Computed values

Q: What does r2SCANh give for GaGe$_2$Si$_2$As in #19?
A: The V/N is 22.4 A^3/atom.

Q: What does r2SCAN+rVV10 give for CaSb$_2$Te$_4$ in #166?
A: The V/N is 33.0 A^3/atom.

Q: What does r²SCAN give for ordered ZnSe$_{0.25}$S$_{0.75}$ in #186?
A: The V/N is 20.4 A^3/atom.

Task: estimate the r2SCAN+rVV10 result for ZnInGeN3 in C2221.
Answer: V/N 12.6 A^3/atom

Q: What does r2SCAN+rVV10 give for ordered Ga$_{0.5}$Al$_{0.5}$Te in #160?
A: The V/N is 30.8 A^3/atom.

Q: What does r²SCAN give for Tl2SnBr6 in Fm-3m?
A: The V/N is 32.6 A^3/atom.

Q: What does r²SCAN give for Sc3NbN4 in Pm-3m?
A: The V/N is 11.0 A^3/atom.

Task: estimate the r²SCAN result for Pt$_5$SbSe$_3$ in #4.
Answer: V/N 19.4 A^3/atom

Q: What does r2SCAN+D4 give for Hf$_3$As$_2$Se$_9$ in #157?
A: The V/N is 27.5 A^3/atom.

Experimentally, TiTe (P63/mmc) has a volume of 20.34 Å³/atom (diffraction).
Q: What does r2SCAN+rVV10 give for TiTe in P63/mmc?
A: The V/N is 22.8 A^3/atom.

Task: estimate the r²SCAN result for Cd$_2$B$_9$N$_9$ in #2.
Answer: V/N 11.2 A^3/atom

Task: estimate the r²SCAN result for Zn$_6$Ge$_5$SiAs$_{12}$ in #82.
Answer: V/N 22.4 A^3/atom